Simulation summary

PdLi2O2 in Immm, oxygen-site nitrogen (N_O), 10% N doping
functional: DFT-PBE
net spin magnetisation per cell: 1 μB
maximum local spin moment: 0.373 μB

CuPt-ordered In2PAs, (11-20) surface plane, d_slab = 6.3 Å
functional: DFT-PBEsol
CBM depth below vacuum: 4.61 eV

cubic BaCl2, (111) surface plane, d_slab = 17.1 Å
functional: DFT (r2SCAN)
CBM depth below vacuum: 1.35 eV

HfZrSi2O8 in I-4m2, neutral O vacancy (site 1 of 2), 36-atom cell, from the pure elements
functional: DFT-PBEsol
remark: doubtful: it includes the strain energy of another functional's geometry
defect formation energy: 5.88 eV

Cd2SiGeAs4 in I-4
functional: DFT-PBEsol
speed of sound (shear waves, polycrystal): 2.404 km/s
elastic Debye temperature θD: 275.7 K

Mo2W in I4/mmm, (110) surface plane, d_slab = 8.9 Å
functional: DFT (r2SCAN)
workfunction: 4.73 eV

Ge3Si3N8 in R3, germanium-site aluminum (Al_Ge), on 1 of 6 sublattice sites
functional: DFT-PBE
lattice parameter along the a axis: 9.445 angstrom
unit cell dimension c: 5.794 angstrom
mean dopant-site bond length (CN = 4): 1.857 angstrom
per-atom volume change ΔV/V0: 0.143 %

WTaSi2C4 in P3m1, carbon-site phosphorus (P_C) (next to 3 Si and 1 Ta), on 1 of 16 sublattice sites
functional: DFT (r2SCAN)
DOS near EF (about ±0.4 eV): 0.290 states/eV per atom

LaBiAl2O6 in I-42m, (100) surface, 10.7 Å film
functional: DFT-PBEsol
CBM depth below vacuum: 3.64 eV

VHfSe4 in P2_1/c, (001) surface plane, d_slab = 8.9 Å
functional: DFT-PBEsol
avg. NN distance rNN: 2.423 angstrom
distance between the top and bottom atomic planes of the slab: 7.440 angstrom
shortest nearest-neighbor distance: 2.315 angstrom

Sn2Cu3Ag3 in Pmm2, tin-site indium (In_Sn) (site 2 of 2), 25% In doping
functional: DFT-PBEsol
remark: doubtful
DOS near EF (about ±0.4 eV): 0.247 states/eV per atom

NbTaMgO6 in P-42_1m, niobium-site molybdenum (Mo_Nb), on 1 of 4 sublattice sites
functional: DFT-PBEsol
energy of substitution: 3.18 eV

Ti2SrBaO6 in Fm-3m
functional: DFT (LDA)
remark: doubtful: the cell and its end members may not have kept one structure
energy of mixing ΔE_mix (reference states: SrTiO3 and BaTiO3, both in space group I4/mcm): 7.326 meV atom⁻¹

NbYO4 in P2/c, (001) surface plane, d_slab = 8.0 Å
functional: HSE06@PBE
calculated lowest direct bandgap: 5.605 eV
lab value: bulk NbYO4 (C2/c): band gap = 4.4 eV (transmittance)

PtCoSi2 in Pmc2_1, (010) surface plane, d_slab = 11.8 Å
functional: DFT (LDA)
DOS near EF (about ±0.2 eV): 0.312 states/eV per atom

Cu2AuAsS4 in P-42m, arsenic-site silicon (Si_As), on 1 of 4 sublattice sites
functional: DFT-PBEsol
lattice parameter along the a axis: 5.388 angstrom
unit cell dimension c: 5.194 angstrom
mean dopant-site bond length (CN = 4): 2.171 angstrom
per-atom volume change ΔV/V0: -1.600 %

CuNaSe in Cmme, neutral native selenium interstitial (Se_i), (110) biaxial strain ε = +0.8%, 24-atom cell, relative to the pure elements
functional: DFT (LDA)
remark: doubtful: it includes the strain energy of another functional's geometry
defect formation energy: 0.34 eV

InAlCTe in R3m
functional: MACE-MPA-0 (machine-learned potential)
remark: doubtful: it relaxed to a cell whose proportions differ from the given one's by over 8%
formation enthalpy: 0.22 eV per atom

La5Pb3 in P63/mcm, Sb substituting for Pb, 1 in 12
functional: DFT-PBE
DOS near EF (about ±0.4 eV): 1.105 states/eV per atom

hexagonal graphite (C), germanium at a substitutional site (Ge_C) (site 1 of 2), on 1 of 36 sublattice sites
functional: rev-vdW-DF2
lattice parameter along the a axis: 2.490 angstrom
unit cell dimension c: 6.830 angstrom
mean dopant-site bond length (CN = 3): 1.805 angstrom
per-atom volume change ΔV/V0: 5.421 %

TaZrC2 in R-3m, neutral vacant zirconium site (Va_Zr), 28-atom supercell, referenced to the pure elements
functional: DFT-PBEsol
defect formation energy: 6.66 eV

IrCoNiAl3 in P4mm
functional: PET-OMat-S (machine-learned potential)
second-order elastic constant C44: 121.7 GPa
Poisson's ratio from the Hill-averaged bulk and shear moduli: 0.281

zinc-blende ZnO, (110) surface plane, d_slab = 8.0 Å
functional: DFT-PBEsol
surface formation energy: 1.05 J/m²

γ-AlH3
functional: DFT-PBEsol
lattice parameter along the a axis: 5.420 angstrom
unit-cell edge length b: 7.348 angstrom
unit cell dimension c: 5.746 angstrom
lab value: a = 5.381, b = 7.356, c = 5.775 Å (synchrotron X-ray powder diffraction, on the paper's own axes)

Al2GaP2As in Imm2
functional: DFT-PBE
calculated lowest direct bandgap: 1.561 eV

Cd2SbPS6, neutral Sb-on-Cd antisite in a sheet, 30-atom cell
functional: DFT-PBE
remark: doubtful
net spin magnetisation per cell: 0.499 μB
maximum local spin moment: 0.050 μB

Ir2PtPdSi4 in Pm
functional: DFT-PBEsol
cell volume per atom: 14.4 A^3/atom

BiSbSTe2 in R3m, 2D sheet, 2L
functional: hybrid DFT (HSE06)
calculated lowest direct bandgap: 0.810 eV

HfIr3CoRh2As4 in Pm
functional: DFT (r2SCAN)
remark: doubtful: it includes the strain energy of another functional's geometry
energy of mixing ΔE_mix (reference states: HfIr3Rh3As4 and HfIr3Co3As4, both in space group Amm2): 9.026 meV atom⁻¹

HfSiO in P4/nmm, oxygen-site nitrogen (N_O), on 1 of 8 sublattice sites
functional: DFT (LDA)
remark: doubtful: it includes the strain energy of another functional's geometry
energy of substitution: 1.44 eV

HfMoN2 in P-6m2
functional: DFT-PBEsol
lattice parameter along the a axis: 2.978 angstrom
unit cell dimension c: 5.500 angstrom
D_calc: 11.89 g/cm^3
avg. NN distance rNN: 2.181 angstrom
shortest nearest-neighbor distance: 2.160 angstrom

Sb2SeTe2 in R3m, 2D sheet, 2L
functional: PBE+D3
remark: doubtful
CBM depth below vacuum: 4.66 eV